Simulation summary

MACE-MPA-0+D3(BJ) (machine-learned potential) gives InGa₃AsBi₃ [Amm2] (-0.5% (001) biaxial strain) (remark: without LO-TO splitting) a top zone-centre optical mode of 220 cm-1. DFT-r2SCAN gives inverse Heusler Mn₂RuSn (remark: without LO-TO splitting) a top zone-centre optical mode of 238 cm-1. r2SCAN+D3(BJ) gives zinc metavanadate [Amm2] (remark: without LO-TO splitting) a top zone-centre optical mode of 1080 cm-1. Experimentally, ZnV2O6 (C2/m) has a highest zone-centre phonon of 914 cm⁻¹ (powder, Raman). rVV10 gives SO2 [P1] (remark: without LO-TO splitting) a top zone-centre optical mode of 1217 cm-1. As measured, SO2 (Aea2) has a highest zone-centre phonon of 1322 cm⁻¹ (infrared absorption). rev-vdW-DF2 predicts that CdO [Fm-3m] (-0.75% biaxial strain in the (110) plane) (remark: without LO-TO splitting) has a top zone-centre optical mode of 278 cm-1. Experiment gives unstrained CdO (rocksalt, Fm-3m) a highest zone-centre phonon of 262 cm⁻¹ (infrared measurements). DFT-r2SCAN gives HfSn₂SiO₈ [Cmm2] (remark: without LO-TO splitting) a top zone-centre optical mode of 828 cm-1. DFT-PBEsol gives SrZn₂Y [Fm-3m] (remark: without LO-TO splitting) a top zone-centre optical mode of 149 cm-1. SevenNet-0 (machine-learned potential) predicts that CsNaHgF6 [P312] (remark: without LO-TO splitting) has a top zone-centre optical mode of 335 cm-1. MACE-MPA-0 (machine-learned potential) gives InGa₂BSb₄ [Pm] (+3% (001) biaxial strain) (remark: without LO-TO splitting) a top zone-centre optical mode of 412 cm-1. DFT-r2SCAN gives CuInSiS4 [I-4] (on the lattice of CuInSiSe4) (remark: without LO-TO splitting) a top zone-centre optical mode of 464 cm-1. HISS predicts that MgPbSeS [P1] (remark: without LO-TO splitting) has a top zone-centre optical mode of 369 cm-1. MACE-MPA-0 (machine-learned potential) predicts that Ag₂CuAl [Pmmm] (remark: without LO-TO splitting) has a top zone-centre optical mode of 218 cm-1. DFT-PBEsol gives brownmillerite-type Sr₂In₂O₅ (uniaxial [001] strain of +2%) (remark: without LO-TO splitting) a top zone-centre optical mode of 647 cm-1. DFT-PBEsol gives TiHf₂Nb₃C₃ [R3] (remark: without LO-TO splitting) a top zone-centre optical mode of 626 cm-1. rVV10 predicts that PbCdSe₂ [R3m] (at the lattice parameters of PbHgSe₂) (remark: without LO-TO splitting) has a top zone-centre optical mode of 166 cm-1. BEEF-vdW gives Pd₂AuIn₃ [P-3m1] (remark: without LO-TO splitting) a top zone-centre optical mode of 130 cm-1. DFT-PBEsol gives Ba₂MgS₂Br₂ [I4/mmm] (+1% (100) biaxial strain) (remark: without LO-TO splitting) a top zone-centre optical mode of 393 cm-1. DFT-PBEsol predicts that MgScPt [Cmcm] (-3% (001) biaxial strain) (remark: without LO-TO splitting) has a top zone-centre optical mode of 364 cm-1. PET-OMat-S (machine-learned potential) gives NiTi [P2₁/m] (+3.6% [100]/[010] shear strain) (remark: without LO-TO splitting) a top zone-centre optical mode of 245 cm-1. PBEsol+D3 gives ZnSb₂Te [R3m] (remark: without LO-TO splitting) a top zone-centre optical mode of 213 cm-1. DFT-PBEsol gives NiAgZn₅ [P4/mmm] (remark: without LO-TO splitting) a top zone-centre optical mode of 259 cm-1. PET-MAD-S 1.6 (machine-learned potential) predicts that Na₂SnGeCl₆ [R3] (at the lattice parameters of Na₂SnGeBr₆) (remark: doubtful: a control may not isolate what it is meant to, or may not be quite as described; without LO-TO splitting) has a top zone-centre optical mode of 309 cm-1. DFT-r2SCAN predicts that CGe2Si5 [P3m1] (+2.25% shear strain between [11-20] and [1-100]) (remark: without LO-TO splitting) has a top zone-centre optical mode of 636 cm-1. DFT-HSE06 gives Y₃NbO₇ [Cmcm] (remark: without LO-TO splitting) a top zone-centre optical mode of 927 cm-1.